Computed values

KIBr₆ [P1̄]; PBEsol; E_f: -0.7 eV atom⁻¹
Ni₃Au [I4/mmm]; HSE06 (remark: doubtful: it includes the strain energy of another functional's geometry); E_f: 0.0 eV atom⁻¹
HfCuSn [P63/mmc]; PBEsol; E_f: -0.3 eV atom⁻¹
ordered Cd₀.₅Zn₀.₅O [P3m1]; revTPSS (remark: doubtful: it includes the strain energy of another functional's geometry); E_f: -1.1 eV atom⁻¹
Ag₃CuIn₄Te₈ [P4̄]; PBEsol; E_f: -0.2 eV atom⁻¹
Al₂STe₂ [C2/m]; LDA (remark: doubtful: it includes the strain energy of another functional's geometry); E_f: -0.7 eV atom⁻¹
NbPt₂Se₄STe [Cm]; PBEsol; E_f: -0.5 eV atom⁻¹
Fe₇Pt [Pmmm]; rVV10; E_f: 0.0 eV atom⁻¹
ordered Cd₀.₂Hg₀.₆Zn₀.₂Te [R3m]; SOGGA11; E_f: -0.4 eV atom⁻¹
LaTlSeTe [P6̄m2]; mBEEF; E_f: -1.4 eV atom⁻¹
PtNi₃Si₂ [P6̄m2]; RPA@PBEsol (remark: doubtful: it includes the strain energy of another functional's geometry); E_f: -0.4 eV atom⁻¹
RuRe₃ [P2₁/m]; vdW-DF-cx (remark: doubtful: it includes the strain energy of another functional's geometry); E_f: 0.1 eV atom⁻¹
Ba₂Cu₄Sn₃Bi [P4̄m2]; r²SCAN; E_f: -0.3 eV atom⁻¹
Hf5AlRh4 [P4/mmm]; r²SCAN-L (remark: doubtful: it includes the strain energy of another functional's geometry); E_f: -0.7 eV atom⁻¹
AgLi₂PSe₄ [I4̄2m]; PBEsol; E_f: -0.5 eV atom⁻¹
Sr₂LaTaO₆ [C2/m]; r²SCAN; E_f: -3.4 eV atom⁻¹
Fe₄CoBi₄ [I4/m]; MACE-MPA-0 (machine-learned potential); E_f: 0.2 eV atom⁻¹
Gd3ZrO [P-4m2]; HSE06; E_f: -1.0 eV atom⁻¹
GaAlBSb₃ [Cm]; PBEsol; E_f: 0.1 eV atom⁻¹
Pb4Sn2S3Se3 [Cm]; LDA; E_f: -0.6 eV atom⁻¹
TlNa₂Bi [Pmmn]; LDA (remark: doubtful: it includes the strain energy of another functional's geometry); E_f: -0.3 eV atom⁻¹
Ti₃Cu₄ [I4/mmm]; LAK (remark: doubtful: it includes the strain energy of another functional's geometry); E_f: -0.1 eV atom⁻¹; vs experiment: formation enthalpy = -68 kJ/mol, or -0.1 eV/atom (calorimetry)
Li₂SiTe₃ [Imm2]; PBEsol; E_f: -0.5 eV atom⁻¹
BaAg₂SiSe₂Te₂ [Fmm2]; r²SCAN; E_f: -0.8 eV atom⁻¹